Simulation summary

Task: estimate the DFT (r2SCAN) result for the (11-20) surface of CSi3 [P3m1] (film 8.5 angstroms in thickness).
Answer: surface formation energy 0.87 J/m2

Task: estimate the DFT (PBEsol) result for the (11-20) surface of CuPt-ordered InGaAs2 [R3m] (10.4 Å film).
Answer: EA 4.17 eV

Task: estimate the DFT (r2SCAN) result for a (0001) film of LiHg3 (about 7 Å thick) (remark: doubtful).
Answer: mean density of states in a window of roughly ±0.2 eV centred on EF 0.425 states/eV per atom

Q: What does r²SCAN+rVV10 give for Fe(Al) (site 2 of 3) in Al3InGa2N6 [P1] (1 in every 9 substituted) (remark: doubtful: it includes the strain energy of another functional's geometry)?
A: The substitutional energy is 3.48 eV.

Q: What does DFT (PBE) give for a (001)-oriented slab of TaC (~13 Å thick)?
A: The unit-cell edge length a is 3.167 angstrom, the ⟨dNN⟩ is 2.182 angstrom and the geometric thickness (center to center of the outermost atoms) is 11.32 angstrom.

Task: estimate the PBE+U result for neutral V(Zr) in Ba2ZrTiO6 [Fm-3m] (calculated in a cell of 40 atoms) (remark: doubtful: the moment doesn't fit the electron count, so bands are partly filled on this k-mesh).
Answer: M_tot per cell 3.338 μB and largest local magnetic moment (spin contribution) 0.368 μB

Task: estimate the DFT (PBEsol) result for the (0001) surface of δ-Al3Ni2 (film 14.6 angstroms in thickness).
Answer: surface formation energy 1.86 J/m2

Task: estimate the DFT (r2SCAN) result for fcc Al.
Answer: mean density of states in a window of roughly ±0.4 eV centred on EF 0.394 states/eV per atom

Q: What does DFT (PBE) give for B1 FeO?
A: The unit-cell edge length a is 4.310 angstrom, the ρ is 5.960 g cm⁻³, the ⟨dNN⟩ is 2.155 angstrom and the mean bond length at the Fe site for 6-fold coordination is 2.155 angstrom.
Experimentally, it has a = 4.29 Å (cubic) and a density of 5.87 g/cm³ (rock-salt, 298 K, wuestite Fe_xO, nominally FeO, X-ray density).

Q: What does DFT (PBE) give for the (0001) surface of trigonal Te (film 6.0 angstroms in thickness)?
A: The EA is 5.23 eV.
Experimentally, Te (P3121) has an electron affinity of 4.6 eV.

Task: estimate the HSEsol result for BaCu2Se2 [I4/mmm].
Answer: calculated width of the largest electronic gap close to EF 1.197 eV and calculated HOMO-LUMO gap 1.197 eV
Measurements on BaCu2Se2 (Pnma) find an optical gap of 1.8 eV (roughly, at room temperature, by optical transmission and diffuse reflectance, on a polycrystal).

Q: What does DFT (r2SCAN) give for Zn(In) in AgInTe2 [R-3m] (1 in every 7 substituted)?
A: The unit-cell edge length a is 4.236 angstrom, the cell parameter along the c axis is 20.67 angstrom, the average distance from the dopant site to its 6 nearest neighbors is 2.910 angstrom and the volume change per atom is -1.631 %.

Task: estimate the DFT (PBE) result for S substituting for N (next to 3 Mg and 2 Sn) in MgSnN2 [P-6m2] (1 in 16).
Answer: mean density of states in a window of roughly ±0.4 eV centred on EF 0.049 states/eV per atom

Task: estimate the DFT (PBEsol) result for a (001)-oriented slab of PbF2 (t ≈ 8 Å, outermost Pb atoms replaced with Sn).
Answer: EA 2.58 eV

Q: What does DFT (r2SCAN) give for Sr7Mg [P-6m2]?
A: The ρ is 2.573 g cm⁻³, the ⟨dNN⟩ is 4.123 angstrom, the unit-cell edge length a is 8.376 angstrom, the cell parameter along the c axis is 6.774 angstrom, the mean bond length at the Sr site for 12-fold coordination is 4.178 angstrom and the mean bond length at the Mg site for 12-fold coordination is 4.156 angstrom.

Task: estimate the DFT (PBEsol) result for InScGaN3 [Cm] (remark: doubtful: the cell and its end members may not have kept one structure).
Answer: mixing enthalpy with respect to Cm InGa2N3 and Cm InSc2N3 60.74 meV per atom

Task: estimate the PBE+D3(BJ) result for neutral V(N) (next to 4 Si) in GeSi5N8 [R-3m] (28-atom cell, chemical potentials of the pure elements) (remark: doubtful: it includes the strain energy of another functional's geometry).
Answer: defect formation energy 5.68 eV

Q: What does DFT (PBEsol) give for the (001) surface of CrB-type ZrSi (film 13.1 angstroms in thickness)?
A: The surface formation energy is 2.03 J/m2.

Q: What does DFT (LDA) give for neutral V(N) in HfNbN2 [P3m1] (36-atom cell, chemical potentials of the pure elements) (remark: doubtful: it includes the strain energy of another functional's geometry)?
A: The defect formation energy is 4.24 eV.

Q: What does DFT (PBEsol) give for WC-type CrC [P-6m2]?
A: The average volume per atom is 8.1 Å3/atom.

Q: What does PBE+D3(BJ) give for Br substituting for Se (site 1 of 3) in Pt2SSe3 [P3m1] (1 in 12)?
A: The unit-cell edge length a is 3.722 angstrom, the cell parameter along the c axis is 9.729 angstrom, the average distance from the dopant site to its 3 nearest neighbors is 2.647 angstrom and the volume change per atom is 1.802 %.

Task: estimate the DFT (PBE) result for the (010) surface of Ta2NbCN2 [Amm2] (film 4.6 angstroms in thickness).
Answer: surface formation energy 3.19 J/m2

Q: What does DFT (PBEsol) give for neutral V(Zn) (site 3 of 5) in CdZn5S3Se3 [P3m1] (36-atom cell, chemical potentials of the pure elements) (remark: doubtful)?
A: The defect formation energy is 3.82 eV.

Q: What does DFT (LDA) give for the (001) surface of CuS2 [Pa-3] (5.7 Å film)?
A: The surface formation energy is 0.43 J/m2.